compound & space group & method & remark & formation energy [eV per atom] & experimental value \\
\hline
Mg$_2$Si & No. 62 & r2SCAN+D4 & doubtful: it includes the strain energy of another functional's geometry & -0.13 & Mg2Si (Fm-3m): formation enthalpy -67 kJ/mol \\
CaIr$_2$SiGe & No. 129 & HSE06 & doubtful: it includes the strain energy of another functional's geometry & -0.87 & - \\
InGa$_6$P$_4$Sb$_3$ & No. 8 & r²SCAN & - & -0.31 & - \\
Zn$_2$CdHgTe$_4$ & No. 121 & SevenNet-0+D3(BJ) (machine-learned potential) & - & -0.31 & - \\
Y$_2$OS$_2$ & No. 14 & PBEsol & - & -2.73 & - \\
BaPd2Sn2 & P4/nmm & r2SCAN+D3(BJ)-ATM & - & -0.77 & - \\
Li$_4$H$_{16}$AsP$_3$C$_4$O$_{12}$ & No. 1 & r2SCAN+rVV10 & - & -1.27 & - \\
Sc$_4$Hf$_4$Co$_3$IrCu$_4$ & No. 215 & r²SCAN & doubtful: it includes the strain energy of another functional's geometry & -0.35 & - \\
PdAuAl$_4$ & No. 123 & HSE06 & doubtful: it includes the strain energy of another functional's geometry & -0.59 & - \\
Y$_2$NiP & No. 38 & r²SCAN & - & -1.08 & - \\
BaIr & No. 194 & r²SCAN & - & -0.31 & - \\
Zr$_2$Ru$_3$NiSi$_3$ & No. 38 & HSE06 & - & -0.82 & - \\
YHf$_4$Ru$_5$ & No. 123 & r2SCAN+SOC & doubtful: it includes the strain energy of another functional's geometry & -0.78 & - \\
MnCoPtGa & No. 216 & MS1 & doubtful: it includes the strain energy of another functional's geometry & -0.63 & - \\
Hf4Ti4NiPd3 & Pm & HSE06 & doubtful: it includes the strain energy of another functional's geometry & -0.43 & - \\
Sr4Se3Te & Pmmm & PBEsol & - & -1.97 & - \\